Computed values

Crystal; Space group; Case; observed; Theory; Volume per atom [Å³ per atom]
double perovskite Ba2GdSbO6; -; -; -; DFT (r2SCAN); 15.3
Mg2Cu3Ga; R-3m, #166; -; -; DFT (r2SCAN); 14.5
Li6Pr3Bi3Te4O24; I4132, #214; -; -; DFT (r2SCAN); 12.6
alpha-trisilicon tetranitride; P31c, #159; -; volume = 10.49 Å³/atom (diffraction); DFT (r2SCAN); 10.4
Ga2SnSe3; P-3m1; no spin; -; r2SCAN+rVV10; 26.1
YB2C2; Pbam; -; -; DFT (r2SCAN); 10.5
DySi3O; R-3m; -; -; r2SCAN+rVV10; 18.2
Ir3Si4; Pnma, #62; -; -; DFT (r2SCAN); 14.5
PtSnS; P213, #198; -; -; hybrid DFT (HSE06); 19.2
SrSnSb2; I-42d, #122; -; -; DFT (r2SCAN); 37.6
Pd2ZnAl; Fm-3m; -; -; DFT (r2SCAN); 14.1
Ba2Y9P8; P-3m1, #164; -; -; r2SCAN+rVV10; 26.8
Re2IrB6; Cmcm; -; -; DFT (r2SCAN); 9.1
GeOF2; Cc, #9; -; -; hybrid DFT (HSE06); 12.4
PtBeSi; Pnma, #62; -; -; DFT (r2SCAN); 13.0
Er5Si3; P63/mcm, #193; -; -; r2SCAN+rVV10; 23.2